Computed values

Experimentally, bulk Sb2SeTe2 (alloy, R-3m) has a band gap of 0.42 eV (98 K, FTIR). A free-standing 2D crystal of Sb2SeTe2 (space group R3m, #160) (3 ML) was studied in HSE03, where its calculated band gap equals 0.29 eV.
A (1 1 0)-oriented surface of CdMn2Si (space group P4/mmm, #123) (slab thickness = 5.8 Å) was studied in DFT (LDA), where its calculated band gap equals 0.00 eV.
Within DFT-HSE06, Si3GeO8 (space group P2) is found to have a calculated band gap of 6.38 eV.
Cd2HgMg2Te6Zn (space group C2, #5) was studied in DFT (LDA), where its calculated band gap equals 0.90 eV.
Within DFT-PBEsol, Li4NaO6Re (space group C2, #5) is found to have a calculated band gap of 2.24 eV.
A (1 0 0)-oriented surface of MgTe3Zn2 (space group Imm2, #44) (slab thickness = 4.4 Å) was studied in DFT-PBEsol, where its calculated band gap equals 2.56 eV.
VSnS4 (space group C2/m) was studied in PW91, where its calculated band gap equals 0.00 eV.
As measured, GeSe (Pnma) has a band gap of 1.26 eV (nanostructure, 4 layers, diffuse reflectance). Within GLLB-SC, a sheet of α-GeSe (space group Pnma) (1 layer) is found to have a calculated band gap of 1.87 eV.
CHfNNb (space group P4/mmm, #123) was studied in DFT-r2SCAN, where its calculated band gap equals 0.00 eV.
A (11-20)-oriented surface of ordered Si0.5Ge0.25Sn0.25 (space group R3m, #160) (slab thickness 8.3 Å, H-passivated) was studied in DFT-r2SCAN, where its calculated band gap equals 1.43 eV.
In the lab, bulk Ga2O3 (β, C2/m) shows an optical gap of 4.7 eV (single crystal, (100) face, UV transmission). The (100) surface of β-Ga2O3 (space group C2/m) (17.9 Å film) was studied in PBEsol+D3, where its calculated band gap equals 2.21 eV.
As measured, In0.25Ga0.75N (alloy, wurtzite, P63mc) has a band gap of 2.71 eV (film, spectroscopic ellipsometry). A (0 1 0)-oriented surface of ordered In0.25Ga0.75N (space group Cm, #8) (slab thickness = 8.2 Å) was studied in DFT-PBEsol, where its calculated band gap equals 1.14 eV.
Measurements on bulk GeO2 (rutile, P42/mnm) find a band gap of 4.68 eV (10 K, optical absorption). Within HSE06@PBE, a (0 0 1)-oriented surface of rutile GeO2 (space group P42/mnm, #136) (slab thickness = 8.7 Å) is found to have a calculated band gap of 2.05 eV.
Within HSE03, ordered In0.5Ga0.5Se (space group Cm, #8) is found to have a calculated band gap of 1.08 eV.
A (1 0 0)-oriented surface of Cu2NiSn (space group Pmn21, #31) (slab thickness = 6.4 Å) was studied in DFT-PBEsol, where its calculated band gap equals 0.00 eV.
A free-standing 2D crystal of BiSbSeTe2 (space group Pm, #6) (2 ML) was studied in DFT-HSE06, where its calculated band gap equals 0.73 eV.
Within r2SCAN+D3(BJ), AlIn5Ga2Te3Se5 (space group Pm) is found to have a calculated band gap of 0.78 eV.
A (0 1 0)-oriented surface of CaCdO8S2 (space group Amm2, #38) (slab thickness = 3.5 Å) was studied in vdW-DF2, where its calculated band gap equals 3.07 eV.
Within DFT-PBE, CaMgO8Ti4 (space group Amm2, #38) is found to have a calculated band gap of 0.00 eV.
As measured, HfSe2 (P-3m1) has a band gap of 1.1 eV. 1T-HfSe2 (space group P-3m1, #164) was studied in optB88-vdW, where its calculated band gap equals 0.56 eV.
Experimentally, bulk CdMoO6Te (tetragonal, P-421m) has a band gap of 3.59 eV. Within PBE+D3(BJ), a free-standing 2D crystal of CdMoO6Te (space group P-421m, #113) (2 ML) is found to have a calculated band gap of 3.11 eV.
Within DFT-PBE, CCsPTi2 (space group P4mm, #99) is found to have a calculated band gap of 0.00 eV.
The (010) surface of SnGeO4 (space group Cmmm) (13.3 Å film) was studied in HSE06@PBE, where its calculated band gap equals 2.25 eV.
A (0 1 0)-oriented surface of GaNbO4 (space group Cmmm, #65) (slab thickness = 13.4 Å) was studied in DFT-PBEsol, where its calculated band gap equals 1.89 eV.